First-principles data

Compound  Symmetry  System  Method  Remark  Result  experiment
GeNb3C3Sn  Pmm2  +1.5% biaxial strain in the (001) plane  r2SCAN+rVV10  -  a 3.522 Å; unit-cell edge length b 3.537 Å; c lattice constant 10.89 Å; crystallographic density D_x 6.196 g/cm^3; mean nearest-neighbor separation 2.154 Å; minimum first-shell distance around C 2.034 Å  -
B2NP  #156  -  HSE06  -  a 2.874 Å; c lattice constant 4.843 Å; crystallographic density D_x 3.193 g/cm^3; mean nearest-neighbor separation 1.687 Å; minimum first-shell distance around N 1.589 Å; distance from N to its farthest first-shell neighbor 1.730 Å  -
AgCuIn2Te4  #82  external pressure of 3 GPa  HSE06  -  a 6.246 Å; c lattice constant 12.49 Å; crystallographic density D_x 6.211 g/cm^3; mean nearest-neighbor separation 2.633 Å; minimum first-shell distance around Te 2.559 Å; distance from Te to its farthest first-shell neighbor 2.775 Å  -
Ta4InC2P  #187  -  r²SCAN  -  a 3.236 Å; c lattice constant 12.85 Å; crystallographic density D_x 12.73 g/cm^3; mean nearest-neighbor separation 2.339 Å  -
Li2CdI4  P-42m  +1.2% biaxial strain in the (001) plane  r²SCAN  -  a 6.527 Å; c lattice constant 6.164 Å; crystallographic density D_x 4.009 g/cm^3; mean nearest-neighbor separation 2.787 Å; minimum first-shell distance around I 2.782 Å; distance from I to its farthest first-shell neighbor 2.820 Å  -
anti-NiAs-type niobium nitride  -  ε_[0001] = +0.8%, uniaxial  r²SCAN  -  a 2.965 Å; c lattice constant 5.628 Å; crystallographic density D_x 8.288 g/cm^3; mean nearest-neighbor separation 2.216 Å; minimum first-shell distance around N 2.216 Å; distance from N to its farthest first-shell neighbor 2.216 Å  unstrained NbN (NaCl type, Fm-3m): density = 8.4 g/cm³; unstrained NbN (δ', anti-NiAs type, P63/mmc): a = 2.968, c = 5.535 Å (nominal formula, NbNx)
Hf2Nb2CN2  #44  -  r²SCAN  -  a 4.444 Å; unit-cell edge length b 4.523 Å; c lattice constant 8.953 Å; crystallographic density D_x 10.76 g/cm^3; mean nearest-neighbor separation 2.188 Å  -
Mg2Sc6O  #225  -  r²SCAN  -  a 9.105 Å; crystallographic density D_x 2.942 g/cm^3; mean nearest-neighbor separation 2.454 Å  -
Be2CdZn3Te6  #156  -  r²SCAN  -  a 4.261 Å; c lattice constant 21.09 Å; crystallographic density D_x 5.470 g/cm^3; mean nearest-neighbor separation 2.572 Å; minimum first-shell distance around Zn 2.629 Å; distance from Zn to its farthest first-shell neighbor 2.639 Å  -
Ti2InC  P63/mmc  -0.75% uniaxial strain along [0001]  r²SCAN  -  a 3.135 Å; c lattice constant 14.03 Å; crystallographic density D_x 6.188 g/cm^3; mean nearest-neighbor separation 2.343 Å; minimum first-shell distance around Ti 2.121 Å; distance from Ti to its farthest first-shell neighbor 2.121 Å  unstrained Ti2InC (MAX phase, P63/mmc): a = 3.13, c = 14.06 Å; unstrained Ti2InC (P63/mmc): density = 6.2 g/cm³ (theoretical density from lattice parameters)
HfMoZrCN2  #63  external pressure of 8 GPa  r²SCAN  -  a 4.486 Å; unit-cell edge length b 13.44 Å; c lattice constant 4.469 Å; crystallographic density D_x 10.00 g/cm^3; mean nearest-neighbor separation 2.195 Å; minimum first-shell distance around N 2.204 Å  -
KYO2  #194  -  r²SCAN  -  a 3.451 Å; c lattice constant 12.42 Å; crystallographic density D_x 4.147 g/cm^3; mean nearest-neighbor separation 2.425 Å  -
CoPd7  Fm-3m  -  PBEsol  -  a 7.686 Å; crystallographic density D_x 11.76 g/cm^3; mean nearest-neighbor separation 2.717 Å  -
orthorhombic copper germanate  -  ε_[010] = -1%, uniaxial  r2SCAN+D3(BJ)  not the ground state  a 8.281 Å; unit-cell edge length b 2.908 Å; c lattice constant 4.859 Å; crystallographic density D_x 5.228 g/cm^3; mean nearest-neighbor separation 1.785 Å; minimum first-shell distance around O 1.743 Å  CuGeO3 (Pmma): a = 8.47, b = 2.941, c = 4.81 Å (diffraction, on the paper's own axes); unstrained CuGeO3 (Pmma): density = 5.11 g/cm³
wurtzite boron nitride  -  ε_[1-100] = +2.4%, uniaxial  r²SCAN  -  a 2.591 Å; c lattice constant 4.207 Å; crystallographic density D_x 3.417 g/cm^3; mean nearest-neighbor separation 1.568 Å; minimum first-shell distance around B 1.568 Å; distance from B to its farthest first-shell neighbor 1.593 Å  unstrained BN (wurtzite, P63mc): a = 2.553, c = 4.228 Å (XRD), density = 3.49 g/cm³ (296 K)
CdSnPAs  I212121  -  HSE06  -  a 6.004 Å; unit-cell edge length b 6.063 Å; c lattice constant 11.82 Å; crystallographic density D_x 5.204 g/cm^3; mean nearest-neighbor separation 2.566 Å; mean Cd–neighbor distance (4 nearest neighbors) 2.622 Å  -
LaYTa2O8  P2  -  r²SCAN  -  a 5.213 Å; unit-cell edge length b 5.603 Å; c lattice constant 5.399 Å; crystallographic density D_x 7.608 g/cm^3; mean nearest-neighbor separation 1.989 Å; interaxial angle β in the conventional cell 96.59 °  -
InGaN2  P3m1  at 1.5 GPa  r²SCAN  -  a 3.354 Å; c lattice constant 5.496 Å; crystallographic density D_x 6.593 g/cm^3; mean nearest-neighbor separation 1.992 Å; minimum first-shell distance around In 2.101 Å; distance from In to its farthest first-shell neighbor 2.171 Å  -
CoCN2 (cobalt carbodiimide)  #194  -2% equibiaxial strain in (0001)  r²SCAN  -  a 2.928 Å; c lattice constant 9.232 Å; crystallographic density D_x 4.794 g/cm^3; mean nearest-neighbor separation 1.425 Å; minimum first-shell distance around Co 2.004 Å; distance from Co to its farthest first-shell neighbor 2.004 Å  -
spinel zinc gallate  -  external pressure of 6 GPa  r²SCAN  -  a 8.270 Å; crystallographic density D_x 6.314 g/cm^3; mean nearest-neighbor separation 1.959 Å; minimum first-shell distance around Ga 1.979 Å; distance from Ga to its farthest first-shell neighbor 1.979 Å; volume change -2.785 %  ZnGa2O4 (Fd-3m) at ambient pressure: density = 6.1544 g/cm³; ZnGa2O4 (spinel, Fd-3m) at ambient pressure: a = 8.331 Å (single crystal)
Ni3In  P63/mmc  -0.8% uniaxial strain along [1-100]  r²SCAN  -  a 5.261 Å; c lattice constant 4.191 Å; crystallographic density D_x 9.562 g/cm^3; mean nearest-neighbor separation 2.512 Å; minimum first-shell distance around Ni 2.471 Å; distance from Ni to its farthest first-shell neighbor 2.833 Å  unstrained Ni3In (Ni3Sn type, P63/mmc): a = 5.32, c = 4.24 Å
NbMoSi4  C2/m  at 3 GPa  r²SCAN  -  a 8.593 Å; unit-cell edge length b 3.211 Å; c lattice constant 6.463 Å; crystallographic density D_x 6.048 g/cm^3; mean nearest-neighbor separation 2.618 Å; minimum first-shell distance around Nb 2.656 Å  -
Ga5As4Sb  #160  external pressure of 3 GPa  r²SCAN  -  a 4.019 Å; c lattice constant 49.28 Å; crystallographic density D_x 5.564 g/cm^3; mean nearest-neighbor separation 2.437 Å; minimum first-shell distance around Ga 2.412 Å; distance from Ga to its farthest first-shell neighbor 2.605 Å  -
Lu3CuO6  #2  ε_[100] = +3%, uniaxial  HSE06  -  a 3.577 Å; unit-cell edge length b 5.297 Å; c lattice constant 6.719 Å; crystallographic density D_x 9.154 g/cm^3; mean nearest-neighbor separation 2.005 Å; minimum first-shell distance around O 1.823 Å  -
RbSc2F7  #65  -  r²SCAN  -  a 6.519 Å; unit-cell edge length b 10.77 Å; c lattice constant 4.072 Å; crystallographic density D_x 3.581 g/cm^3; mean nearest-neighbor separation 2.140 Å  -
Cd2ZnS2Te  #119  -  HSE06  -  a 4.207 Å; c lattice constant 17.88 Å; crystallographic density D_x 5.058 g/cm^3; mean nearest-neighbor separation 2.525 Å; mean S–neighbor distance (4 nearest neighbors) 2.488 Å  -
InGa2N3  #44  external pressure of 5 GPa  PBEsol  -  a 3.246 Å; unit-cell edge length b 9.791 Å; c lattice constant 4.626 Å; crystallographic density D_x 6.692 g/cm^3; mean nearest-neighbor separation 1.959 Å; minimum first-shell distance around N 1.925 Å  -
orthorhombic Sb2Se3  Pnma  -2% uniaxial strain along [001]  HSE06+D3  -  a 12.18 Å; unit-cell edge length b 3.976 Å; c lattice constant 11.32 Å; crystallographic density D_x 5.818 g/cm^3; mean nearest-neighbor separation 2.629 Å; minimum first-shell distance around Sb 2.585 Å  Sb2Se3 (Pnma): a = 11.781, b = 3.977, c = 11.631 Å (powder X-ray diffraction, on the paper's own axes); unstrained Sb2Se3 (orthorhombic, Pnma): density = 5.81 g/cm³ (298 K)
LuScIn4S8  #12  -  r²SCAN  -  a 13.56 Å; unit-cell edge length b 7.732 Å; c lattice constant 7.794 Å; crystallographic density D_x 4.639 g/cm^3; mean nearest-neighbor separation 2.585 Å; interaxial angle β in the conventional cell 124.9 °  -
ScSbO4  #65  -  r²SCAN  -  a 6.611 Å; unit-cell edge length b 6.887 Å; c lattice constant 3.138 Å; crystallographic density D_x 5.362 g/cm^3; mean nearest-neighbor separation 1.996 Å; minimum first-shell distance around Sb 1.948 Å  -
Cd2Zn2S3Se  #160  -  r²SCAN  -  a 4.021 Å; c lattice constant 39.78 Å; crystallographic density D_x 4.746 g/cm^3; mean nearest-neighbor separation 2.434 Å  -
Cs3Au2I  Immm  -2% uniaxial strain along [001]  HSE06  -  a 5.423 Å; unit-cell edge length b 7.624 Å; c lattice constant 15.78 Å; crystallographic density D_x 4.679 g/cm^3; mean nearest-neighbor separation 3.739 Å; minimum first-shell distance around Cs 3.715 Å  -